DFT results

Pt$_{5}$Th (F$\bar{4}$3m)
functional: DFT-r2SCAN
average volume per atom: 18.0 Å3/atom

Ba24CuSb7(BO3)8 (P-3m1)
functional: HSEsol
average volume per atom: 23.9 Å3/atom

Pt$_{5}$MgSi (P4/mmm)
functional: DFT-r2SCAN
average volume per atom: 15.4 Å3/atom

Pa$_{3}$KP$_{4}$ (R$\bar{3}$m)
functional: DFT-r2SCAN
average volume per atom: 24.7 Å3/atom

Ga$_{14}$ZnGeN$_{16}$ (P$\bar{4}$m2)
functional: r²SCANh
average volume per atom: 11.3 Å3/atom

CdF$_{2}$·H$_{2}$O (P2$_{1}$)
functional: r²SCAN+rVV10
average volume per atom: 10.4 Å3/atom

BeZn$_{4}$S$_{5}$ (I$\bar{4}$m2)
functional: DFT-r2SCAN
average volume per atom: 18.5 Å3/atom

Pd$_{2}$SbTe$_{2}$ (P6$_{3}$/mmc)
functional: DFT-r2SCAN
average volume per atom: 23.4 Å3/atom

ReV$_{4}$ (I4/m)
functional: DFT-r2SCAN
average volume per atom: 13.4 Å3/atom

Ti$_{3}$AlZn$_{3}$YO$_{12}$ (R$\bar{3}$)
functional: DFT-r2SCAN
average volume per atom: 10.1 Å3/atom

Sr39NdCu15HgO64 (P1)
functional: r²SCAN+U
average volume per atom: 14.2 Å3/atom

Li3VO4 (I-42m)
functional: DFT-PBEsol
average volume per atom: 10.5 Å3/atom
expt.: Li3VO4 (Pmn21): volume = 10.65 Å³/atom (diffraction)

Ni$_{3}$Mg$_{2}$O$_{6}$ (C2/m)
functional: DFT-r2SCAN
average volume per atom: 9.6 Å3/atom

Y$_{3}$SrSi$_{4}$ (P2$_{1}$/m)
functional: DFT-r2SCAN
average volume per atom: 23.0 Å3/atom

TiBa$_{2}$O$_{4}$ (I4/mmm)
functional: DFT-HSE06
average volume per atom: 15.2 Å3/atom
expt.: TiBa2O4 (P21/c): volume = 17.65 Å³/atom (diffraction)

AuAs (P4$_{2}$/mmc)
functional: DFT-r2SCAN
average volume per atom: 24.2 Å3/atom

Cd$_{4}$Hf$_{3}$B$_{4}$ (P$\bar{3}$m1)
functional: DFT-r2SCAN
average volume per atom: 15.1 Å3/atom

Nb$_{3}$Pb$_{2}$AgO$_{10}$ (Cm)
functional: HSEsol
average volume per atom: 13.6 Å3/atom

In$_{2}$Na$_{3}$P$_{3}$ (Cmc2$_{1}$)
functional: r²SCAN+rVV10
average volume per atom: 22.6 Å3/atom

Zr$_{7}$Te$_{12}$ (P3m1)
functional: DFT-r2SCAN
average volume per atom: 30.4 Å3/atom

Al2SnS4 (Fddd)
functional: r²SCAN+rVV10
average volume per atom: 22.2 Å3/atom

Sn$_{4}$Ba$_{5}$O$_{13}$ (P4/mmm)
functional: DFT-r2SCAN
average volume per atom: 14.8 Å3/atom

Bi$_{2}$NiSrBa$_{4}$ (Pbam)
functional: DFT-PBEsol
average volume per atom: 38.0 Å3/atom

Mg$_{2}$Ba$_{8}$Li$_{6}$NF$_{23}$ (I4/mmm)
functional: DFT-r2SCAN
average volume per atom: 13.1 Å3/atom

PaS$_{2}$I (Cmcm)
functional: r²SCAN+rVV10
average volume per atom: 26.2 Å3/atom

IrW (P2/m)
functional: DFT-r2SCAN
average volume per atom: 14.9 Å3/atom
expt.: IrW (Pmma): volume = 14.78 Å³/atom (diffraction)

MgVRh2 (Fm-3m)
functional: DFT-r2SCAN
average volume per atom: 14.1 Å3/atom

BaK$_{2}$O$_{2}$ (R$\bar{3}$m)
functional: r²SCAN+D4
average volume per atom: 23.2 Å3/atom

NaCa$_{13}$Cm(O$_{2}$)$_{15}$ (I4)
functional: DFT-r2SCAN
average volume per atom: 12.3 Å3/atom

PtMg$_{15}$O$_{16}$ (P4$_{2}$/mmc)
functional: r²SCAN0
average volume per atom: 9.6 Å3/atom

Al$_{2}$IrFe (Fm$\bar{3}$m)
functional: DFT-r2SCAN
average volume per atom: 12.7 Å3/atom

IrFeSc$_{4}$CsTe$_{2}$ (P4/mmm)
functional: DFT-PBEsol
average volume per atom: 25.2 Å3/atom